Within RPA, Rh2TiSn (No. 139) (geometry: r2SCAN) (remark: from hcp Ti and white Sn) is found to have a formation energy of -0.8 eV/atom.

YNiAl2 (Cmcm) was studied in vdW-DF-cx, where its lattice constant a equals 4.032 Å, its lattice constant b equals 10.164 Å and its lattice constant c equals 6.827 Å.

Within HSE06 hybrid DFT, K2Ca(CO3)2 (No. 166) is found to have a computed band gap of 6.2 eV.

As measured, CaSe (Fm-3m) has an electronic permittivity of 5.04 (rock-salt). NaCl-type calcium selenide was studied in PBE0, where its electronic permittivity equals 4.92.

In experiments on TiB2 (P6/mmm), the volume is 8.55 Å³/atom (diffraction). Within HSE06 hybrid DFT, hexagonal titanium diboride is found to have a volume of 8 Å³/atom.

spinel cadmium chromite (No. 227) was studied in BEEF-vdW, where its formation energy equals -1.8 eV/atom.

otavite (CdCO3) (R-3c) was studied in r2SCAN meta-GGA, where its cohesive energy equals 4.92 eV per atom.

Within DFT-LDA, B2 ScAl is found to have a volume of 18 Å³/atom.

Experimentally, EuO (Fm-3m) has a bulk modulus of 107 GPa. Within HSE06 hybrid DFT, rock salt europium(II) oxide is found to have a bulk modulus of 93 GPa.

In the lab, Yb2Ti2O7 (Fd-3m) shows a volume of 11.68 Å³/atom (diffraction). pyrochlore ytterbium titanate was studied in revPBE, where its volume equals 12 Å³/atom.

As measured, CrO2 (P42/mnm) has a = 4.41, c = 2.91 Å (tetragonal). rutile chromium dioxide (No. 136) was studied in r2SCANh, where its lattice constant a equals 4.382 Å and its lattice constant c equals 2.916 Å.

When Li2CO3 (C2/c) is measured, the optical gap is 7.5 eV (roughly, between 7.1 and 7.6 eV by the onset's assumed shape, at 295 K, by reflection electron energy loss spectroscopy). Within B3LYP, zabuyelite (lithium carbonate) is found to have a computed least direct gap of 7.65 eV.

Within BLYP, BST50 (No. 225) is found to have a formation energy of -3.2 eV/atom.

In experiments on LaH2 (Fm-3m), the formation enthalpy is -48.3 kcal/mol (298 K). Within HSEsol, fluorite-type lanthanum dihydride (No. 225) is found to have a formation energy of -0.8 eV/atom.

Experiment gives Ca2Fe2O5 (Pnma) a volume of 12.46 Å³/atom (300 K, diffraction). brownmillerite dicalcium ferrite was studied in r2SCAN meta-GGA, where its volume equals 12 Å³/atom.

In the lab, CoBr2 (P-3m1) shows a band gap of 3.0 eV (film, 1 layer, scanning tunnelling spectroscopy). Within BEEF-vdW, CdI2-type cobalt bromide is found to have a computed band gap of 0.7 eV.

Within r2SCANh, potassium hexafluoroyttrate (No. 14) is found to have a volume of 18 Å³/atom.

Measurements on Bi3O4Cl (C2/c) find a volume of 18.66 Å³/atom (293 K, diffraction). Bi3O4Cl (No. 15) was studied in PBE0, where its volume equals 19 Å³/atom.

Experimentally, MnPt (P4/mmm) has an ordered moment of 4.3 μB (for Mn, neutron diffraction). CuAu-I-type platinum manganese was studied in SCAN, where its spin moment of Mn equals 3.98 μB.

Within r2SCANh, layered cesium antimony iodide is found to have a formation energy of -1.1 eV/atom.

Within r2SCAN+rVV10, 1T-ZrSe2 (P-3m1) is found to have a highest phonon at Γ with LO-TO splitting of 264 cm⁻¹.

Measurements on LuMnO3 (P63cm) find a volume of 11.98 Å³/atom (diffraction). Within r2SCAN+D4, h-lutetium manganite (No. 185) is found to have a volume of 12 Å³/atom.

Measurements on CuFeS2 (I-42d) find a formation enthalpy of -181 kJ/mol, or -0.469 eV/atom (tetragonal). Within vdW-DF3-opt2, chalcopyrite copper iron sulfide is found to have a formation energy of -0.4 eV/atom.

When CaH2 (Pnma) is measured, the volume is 11.98 Å³/atom (diffraction). Within HSE06+D3, cotunnite-type CaH2 (Pnma) is found to have a volume of 11 Å³/atom.